According to r2SCAN, In2AlP3 (I-4m2, tetragonal) has a highest phonon frequency ω_max of 435 1/cm, a maximum ω_LO(Γ) of 434 1/cm, an arithmetic mean of the phonon frequencies of 238 1/cm, a Debye temp. (from avg. phonon frequency) of 457 K, a widest phononic band gap of 32 1/cm and an energy of zero-point lattice vibrations of 44.3 meV/atom. At the r2SCAN level, rock-salt KF shows a highest phonon frequency ω_max of 324 1/cm, a maximum ω_LO(Γ) of 324 1/cm, an arithmetic mean of the phonon frequencies of 166 1/cm, a Debye temp. (from avg. phonon frequency) of 318 K, a widest phononic band gap of 0 1/cm and an energy of zero-point lattice vibrations of 30.9 meV/atom. As measured, KF (Fm-3m) has a zone-centre LO phonon of 326 cm⁻¹ (cubic) and a Debye temperature of 332.8 K (NaCl structure, 0 K, from elastic constants, low-temperature limit). According to r2SCAN, Zn2GaCr3Se8 (R-3m, rhombohedral) has a highest phonon frequency ω_max of 294 1/cm, a maximum ω_LO(Γ) of 294 1/cm, an arithmetic mean of the phonon frequencies of 171 1/cm, a Debye temp. (from avg. phonon frequency) of 328 K, a widest phononic band gap of 0 1/cm and an energy of zero-point lattice vibrations of 31.8 meV/atom. At the r2SCAN level, SrWN3 (C2/m, monoclinic) shows a highest phonon frequency ω_max of 998 1/cm, a maximum ω_LO(Γ) of 995 1/cm, an arithmetic mean of the phonon frequencies of 377 1/cm, a Debye temp. (from avg. phonon frequency) of 724 K, a widest phononic band gap of 111 1/cm and an energy of zero-point lattice vibrations of 70.1 meV/atom. According to r2SCAN+rVV10, Sn3SeS3 (P21/m) (remark: may be too low, without LO-TO splitting) has a highest phonon frequency ω_max of 314 1/cm. According to r2SCAN, Y2CSe (R3m, rhombohedral) has a highest phonon frequency ω_max of 544 1/cm, a maximum ω_LO(Γ) of 539 1/cm, an arithmetic mean of the phonon frequencies of 216 1/cm, a Debye temp. (from avg. phonon frequency) of 415 K, a widest phononic band gap of 19 1/cm and an energy of zero-point lattice vibrations of 40.2 meV/atom. At the r2SCAN+U level, Cs2CoO3 (Cmce) shows a highest phonon frequency ω_max of 723 1/cm, a maximum ω_LO(Γ) of 723 1/cm, an arithmetic mean of the phonon frequencies of 244 1/cm, a Debye temp. (from avg. phonon frequency) of 469 K, a widest phononic band gap of 229 1/cm and an energy of zero-point lattice vibrations of 45.4 meV/atom. At the r2SCAN level, Be2GeSiAs4 (I-4, tetragonal) shows a highest phonon frequency ω_max of 552 1/cm, a maximum ω_LO(Γ) of 552 1/cm, an arithmetic mean of the phonon frequencies of 284 1/cm, a Debye temp. (from avg. phonon frequency) of 544 K, a widest phononic band gap of 96 1/cm and an energy of zero-point lattice vibrations of 52.7 meV/atom. At the r2SCAN+U level, Ca4Ti4O11 (P1, triclinic) (remark: may be too low, without LO-TO splitting) shows a highest phonon frequency ω_max of 794 1/cm. At the r2SCAN level, Heusler Co2MnSi (Fm-3m, cubic) shows a highest phonon frequency ω_max of 381 1/cm, an arithmetic mean of the phonon frequencies of 261 1/cm, a Debye temp. (from avg. phonon frequency) of 501 K, a widest phononic band gap of 0 1/cm, an energy of zero-point lattice vibrations of 48.6 meV/atom and a heat capacity per unit mass at constant volume and 298 K of 0.433 kJ/(kg K). Experiment gives it a Debye temperature of 520 K (calorimetric, low-temperature specific heat). At the r2SCAN level, DyCo2Ge2 (I4/mmm, tetragonal) shows a highest phonon frequency ω_max of 302 1/cm, an arithmetic mean of the phonon frequencies of 183 1/cm, a Debye temp. (from avg. phonon frequency) of 351 K, a widest phononic band gap of 0 1/cm, an energy of zero-point lattice vibrations of 34.0 meV/atom and a heat capacity per unit mass at constant volume and 298 K of 0.272 kJ/(kg K). According to r2SCAN, Na2DyWO4(PO4) (Ibca) has a highest phonon frequency ω_max of 1153 1/cm.